Simulation summary

Formula & Symmetry & Case & Theory & Remark & Theoretical band gap Eg [eV] & measured \\
\hline
Na3TeH & Pm-3m & - & hybrid DFT (HSE06) & - & 3.51 & - \\
VFe2Pt2 & C2/m & (110) facet, 9.5 Å film & DFT (r2SCAN) & doubtful & 0.00 & - \\
Ni4Cu3Al & I4/mmm & - & HSE12s & - & 0.00 & - \\
9R-barium germanate & - & - & evGW@r²SCAN & - & 4.63 & - \\
TlAsS2 & P-1 & two-dimensional crystal, 2 layers & HSE12 & - & 2.19 & bulk TlAsS2 (lorandite, P21/c): band gap 1.8 eV \\
AuBiTe & - & (001) film, about 10 Å thick (on the ordered crystal's own axes), with Sb for the outermost Bi & DFT (r2SCAN) & - & 0.26 & - \\
K2C4N4IBr & C2/m & - & DSH & - & 8.15 & - \\
CdHg4S5 & Cm & (010) facet, 8.3 Å film & hybrid DFT (HSE06) & - & 1.68 & - \\
vanadium dioxide (VO2) & P-1 & (010) facet, 5.0 Å film & PBEsol+DMFT & - & 0.70 & bulk VO2 (P-1): band gap 0.6 eV (infrared micro-reflectance and micro-ellipsometry) \\
Hf4CN & I4_1md & (100) facet, 3.8 Å film & DFT (r2SCAN) & - & 0.00 & - \\
SrBiSe2F & P4/nmm & - & HSE06+D3 & - & 0.96 & - \\
Pd6Pt2Zn3Cd & I4mm & - & HSEsol & - & 0.00 & - \\
LaPtGe2 & Cmcm & (001) facet, 8.8 Å film & HISS & - & 0.00 & - \\
Fe4Ni5 & - & (100) film, about 11 Å thick ({110} on the underlying cubic axes), with Mn for the outermost Fe & hybrid DFT (HSE06) & - & 0.00 & - \\
Hf2SnSSe5 & Cm & sheet, 1 layer & HISS & - & 1.29 & - \\
MgYPt2 & - & film, in (110) orientation,, about 7 Å thick, with Cd for the outermost Mg & rev-vdW-DF2 & - & 0.00 & - \\
Fe3Co3Ni & I4mm & (110) surface, 3.5 Å film & r²SCAN+rVV10 & - & 0.00 & - \\
Ba2Ca3Ag2 & C2/m & (110) facet, 4.2 Å film & HSE03 & - & 0.00 & - \\
LiFeCl4 & I-4 & (100) facet, 8.4 Å film & DFT (PBEsol) & - & 1.22 & - \\
SnSi8C & Cm & - & DFT (PBEsol) & - & 0.00 & - \\
Zr2CoNi & P21/m & - & vdW-DF3-opt1 & - & 0.00 & - \\
Y2GeCl2 & P-3m1 & two-dimensional crystal, 1 layer & HSE06+D3 & - & 0.58 & - \\
macedonite (PTO) & - & - & QSGW & - & 4.24 & - \\
Cd2ZnSeTe2 & I-4m2 & (100) facet, 4.4 Å film & TASK & - & 2.99 & - \\
Cs4BaSrCd2As4 & I-42m & - & DFT (PBEsol) & - & 0.38 & - \\
V2RhPt3 & Pmm2 & (110) facet, 8.7 Å film & hybrid DFT (HSE06) & - & 0.00 & - \\
CoPdAs6 & C2/m & (110) facet, 8.9 Å film & hybrid DFT (HSE06) & - & 0.00 & - \\
Ti3WRu2 & - & (110) film, about 9 Å thick, with Pt for the outermost Ru & HSEsol & - & 0.00 & - \\
Sr2YCu3O6 & P4/mmm & (101) facet, 7.1 Å film & BEEF-vdW & - & 0.00 & - \\
Hf3ZrC4 & P4/mmm & - & HISS & - & 0.00 & - \\
P4N6O & Pnnm & - & HISS & - & 6.93 & - \\
Pd5Cu4 & I4/mmm & (101) facet, 13.4 Å film & HSE03 & - & 0.00 & - \\